| Compound | Symmetry | Case | Method | Remark | Result | measured |
|---|---|---|---|---|---|---|
| α-Zr2N2S | - | +2.4% (11-20) biaxial strain | GGA-PBE | - | volume 15.2 Å³/atom | unstrained Zr2N2S (P-3m1): volume = 14.43 Å³/atom (diffraction) |
| MgZn3Se4 | Pm-3m, #221 | - | SevenNet-l3i5 (machine-learned potential) | - | bulk modulus 68 GPa | - |
| HfSnS4 | - | sheet, +4.5% uniaxial strain along a shortest lattice vector, other dimensions held | PET-MAD-S 1.6 (machine-learned potential) | - | energy relative to the unstrained cell 17.64 meV/atom; uniaxial stress, positive in tension 3.103 N/m | - |
| HfSeTe | - | 2D sheet, isotropic in-plane strain of +0.75% | RPBE | - | electron affinity 4.59 eV | - |
| Sr2Ti2Ir4Ga | C2/m, #12 | - | optB88-vdW | - | volume 21.5 Å³/atom | - |
| Cd3Pb5O8 | Imm2, #44 | - | vdW-DF-C09 | doubtful: it relaxed to a cell whose proportions differ from the given one's by over 8% | volume 18.1 Å³/atom | - |
| TiSiC2 | P63mc, #186 | ε = +3% along [0001], all other strain components zero | GGA-PBE | - | mean distance to the nearest neighbour 1.962 Å; shortest distance from Ti to its first shell of neighbours 2.020 Å; longest distance from Ti to its first shell of neighbours 2.142 Å | - |
| Sn3Si5 | P3m1, #156 | - | PET-OMat-S (machine-learned potential) | - | volume 25.6 Å³/atom | - |
| RbH | P63/mmc, #194 | - | GGA-PBE | - | lowest optical phonon at the zone centre (negative if imaginary) 55.41 cm⁻¹ | - |
| Ta3Mn3Sb2 | Pmm2, #25 | - | GGA-PBE | - | density of states within about 0.2 eV of the Fermi level 0.637 states/eV per atom; spin polarisation near the Fermi level 30.39 %; largest spin moment on one atom 2.375 μB | - |
| CaCu5-type LaCo5 | P6/mmm | +2% biaxial strain in the (0001) plane | GGA-PBE | - | lattice constant a 5.137 Å; lattice constant c 3.875 Å; density 8.132 g/cm³; mean distance to the nearest neighbour 2.527 Å; shortest distance from Co to its first shell of neighbours 2.440 Å; longest distance from Co to its first shell of neighbours 2.568 Å | unstrained LaCo5 (CaCu5 type, P6/mmm): density = 7.983 g/cm³ (X-ray density); unstrained LaCo5 (P6/mmm): a = 5.11, c = 3.97 Å |
| PbBi2SnO6 | R3, #146 | - | GGA-PBEsol | - | calculated smallest direct gap 2.265 eV | - |
| Zr3TiO8 | Pmm2, #25 | - | r²SCAN | - | lattice constant a 3.549 Å; lattice constant b 7.101 Å; lattice constant c 5.243 Å; density 5.650 g/cm³; mean distance to the nearest neighbour 1.995 Å | - |
| Hf2ZrVSi4 | Pmmm, #47 | under an applied pressure of 12 GPa | r²SCAN | - | volume 15.2 Å³/atom | - |
| Mg2CdPAs | P3m1, #156 | (0001)-plane biaxial strain: +2.4%, cell clamped out of plane | GGA-PBE | without LO-TO splitting | highest zone-center phonon 261 cm-1 | - |
| Nb2CoAl | F-43m, #216 | - | MACE-MPA-0 (machine-learned potential) | - | shear modulus (Hill average) 11.85 GPa; Young's modulus (Hill average) 34.67 GPa; elastic constant C11 194.5 GPa; elastic constant C12 140.0 GPa; elastic constant C44 6.26 GPa; Poisson's ratio (Hill average) 0.464 | - |
| TaSe2 | R-3m, #166 | - | DFT-LDA | - | density of states within about 0.2 eV of the Fermi level 0.511 states/eV per atom; mean Fermi velocity 5.523 10⁵ m/s | - |
| InGaAl2O6 | R3, #146 | - | GGA-PBE | - | hole mass (harmonic mean over directions) 1.820 m_e; shear modulus (Hill average) 92.02 GPa; Young's modulus (Hill average) 237.9 GPa; elastic constant C11 357.7 GPa; elastic constant C12 147.6 GPa | - |
| MgSn2O5 | Cmcm, #63 | in the MgBi2O5 lattice | PW91 | - | calculated band gap 0.48 eV | - |
| Bi4NO4I | C2/m | - | DFT-LDA | - | calculated band gap 0.19 eV | - |
| Sc2RuFeO6 | R3 | - | r²SCAN | - | formation energy -2.55 eV/atom | - |
| OsPb | P213 | - | PET-MAD-S 1.6 (machine-learned potential) | - | formation energy 1.13 eV/atom | - |
| Mg4Zn3O7 | C2/m, #12 | ordered C2/m structure with 43% unlike-atom pairs | GGA-PBEsol | - | energy relative to the Cm order 1.690 meV/atom | - |
| Sc2In2AlN5 | R3m, #160 | - | LAK | doubtful: it includes the strain energy of another functional's geometry | formation energy -1.00 eV/atom | - |
| Ba2ScNbO6 | Pmm2, #25 | - | GGA-PBEsol | - | density 6.093 g/cm³; mean distance to the nearest neighbour 2.141 Å; lattice constant a 4.083 Å; lattice constant b 8.223 Å; lattice constant c 4.128 Å; mean distance from the Sc site to its 5 nearest neighbours 2.079 Å | - |
| LaLuF6 | P2/m, #10 | - | GGA-PBE | - | volume 16.1 Å³/atom | - |
| BaLa2FeO6 | R-3, #148 | - | GGA-PBEsol | - | density 6.346 g/cm³; mean distance to the nearest neighbour 2.074 Å; lattice constant a 6.158 Å; lattice constant c 13.55 Å; mean distance from the Ba site to its 6 nearest neighbours 2.594 Å | - |
| WMoCSi | P3m1, #156 | - | DFT-LDA | - | calculated band gap 0.00 eV | - |
| Ge2Ga2Se5 | P-3m1, #164 | - | rev-vdW-DF2 | - | volume 22.1 Å³/atom | - |
| MnFe7N2 | P4/mmm | - | GGA-PBE | - | density of states within about 0.2 eV of the Fermi level 0.970 states/eV per atom; spin polarisation near the Fermi level -42.67 %; largest spin moment on one atom 3.608 μB | - |
| ScYAl2N4 | Pm | - | MACE-MPA-0 (machine-learned potential) | - | bulk modulus 139 GPa | - |
| MgSiO3 | Pbcn, #60 | - | MACE-MPA-0 (machine-learned potential) | - | volume 11.2 Å³/atom | volume = 10.75 Å³/atom (diffraction) |